[TM] hexagonal close-packed titanium, -0.5% [11-20] uniaxial strain: mean atomic volume = 17.1 A^3/atom; vs lab value: unstrained Ti (P63/mmc): volume 17.64 Å³/atom (diffraction)
[SCAN+rVV10] AcCuF6 in C2/m: maximum local spin moment = 1.205 μ_B
[r²SCAN] Li3YAs2 in P-3m1: effective mass of electrons = 0.33 m0
[GGA-PBEsol] CaZnAg4 in F-43m: ΔHf = -0.11 eV per atom
[WC] PbMg2CdZn2Se6 in Cm: orientationally averaged effective hole mass (harmonic average) = 1.290 m0
[SCAN0] Al4AsSb3 in P-4m2: theoretical min. direct gap = 2.252 eV
[LDA] CaZn4S5 in I-4m2: lowest zone-center optical phonon frequency (negative if imaginary) = 32.38 cm^-1
[DD-RSH-CAM] MgGeP2O8 in C2/m: theoretical min. direct gap = 8.203 eV